First-principles data

* rutile GeO2 (P42/mnm), -1% biaxial strain in the (001) plane: PBE+D3(BJ)-ATM minimum optical phonon frequency ω_min at the Γ point (imaginary modes negative) 142.0 1/cm, average high-frequency dielectric constant 4.482, orientationally averaged refractive index in the long-wavelength limit 2.117 [experiment: unstrained GeO2 (P42/mnm): electronic permittivity = 4.1 (in the basal plane); unstrained GeO2 (crystalline, 6-coordinated Ge, P42/mnm): refractive index = 2.016 (at 589 nm, mean over crystal directions if anisotropic)]
* NiVSbO6 (Cc): SevenNet-l3i5 (machine-learned potential) (remark: not the ground state) minimum optical phonon frequency ω_min at the Γ point (imaginary modes negative) 65.53 1/cm
* gamma-copper(I) bromide (F-43m), +1.6% uniaxial strain along [110], other dimensions held: DFT (PBEsol) minimum optical phonon frequency ω_min at the Γ point (imaginary modes negative) 136.1 1/cm
* Mo2Se3Te (P3m1), -0.8% biaxial strain in the (0001) plane: PBE+D3(BJ) minimum optical phonon frequency ω_min at the Γ point (imaginary modes negative) 31.19 1/cm
* TlVC2 (R3m): PET-OMat-S (machine-learned potential) minimum optical phonon frequency ω_min at the Γ point (imaginary modes negative) 99.30 1/cm
* NaCdSb (P4/nmm): PET-OMAD-S (machine-learned potential) minimum optical phonon frequency ω_min at the Γ point (imaginary modes negative) 46.64 1/cm
* LaAgOTe (P3m1): DFT (PBEsol) minimum optical phonon frequency ω_min at the Γ point (imaginary modes negative) 51.46 1/cm
* Pb3ZrTi2O9 (Cmm2), at 2.5 GPa: PET-OMAD-S (machine-learned potential) minimum optical phonon frequency ω_min at the Γ point (imaginary modes negative) 27.77 1/cm